First-principles data

| compound | space group | method | remark | formation energy [eV/atom] | experimental value |
|---|---|---|---|---|---|
| triclinic C6H2Al2Cl2O4 | P-1, no. 2 | DFT-LDA | - | -1.0 | - |
| tetragonal Rh2CoGe | I4/mmm, no. 139 | RPA@PBEsol | doubtful: it includes the strain energy of another functional's geometry | -0.3 | - |
| Hf3ZnO | Cmcm | r2SCAN+rVV10 | doubtful: it includes the strain energy of another functional's geometry | -1.3 | - |
| tetragonal ordered Ba0.5Ca0.5Zr0.5Ti0.5O3 | P4mm, no. 99 | GGA-PBEsol | - | -3.2 | - |
| rhombohedral ordered Mg0.4Hg0.4Zn0.2Se | R3m, no. 160 | PET-OMat-S (machine-learned potential) | - | -0.7 | - |
| tetragonal ScMnRh2 | P4/mmm, no. 123 | PET-OMat-S (machine-learned potential) | - | -0.6 | - |
| monoclinic LiAgPbSe2 | P2/c, no. 13 | r²SCAN | - | -0.6 | - |
| rhombohedral VMn3Te8 | R-3m, no. 166 | rev-vdW-DF2 | - | -0.2 | - |
| tetragonal ScRhIn5 | P4/mmm, no. 123 | MACE-MPA-0 (machine-learned potential) | - | -0.4 | - |
| cubic TiSb (titanium monoantimonide) | P213, no. 198 | r²SCAN | - | -0.5 | TiSb (P63/mmc): formation enthalpy -126.6 kJ/mol (powder, 298 K, high-temperature direct synthesis calorimetry) |
| trigonal WTiSiC3 | P3m1, no. 156 | PET-OMat-S (machine-learned potential) | - | 0.1 | - |
| tetragonal Hf2ReRh | P4/mmm, no. 123 | DFT-LDA | - | -0.7 | - |
| trigonal CaYLi2Sn2 | P-3m1, no. 164 | PET-MAD-S 1.6 (machine-learned potential) | - | -0.7 | - |
| cubic LiZrPdTl | P-43m, no. 215 | MACE-MPA-0 (machine-learned potential) | - | -0.3 | - |
| cubic Laves phase ZrCo2 | - | mBEEF | - | -0.2 | formation enthalpy -107 kJ/mol, or -0.371 eV/atom (298 K, direct synthesis calorimetry) |
| tetragonal ZrNbTi2V2Ru2 | P-4m2, no. 115 | MS-PBEl | doubtful: it includes the strain energy of another functional's geometry | -0.3 | - |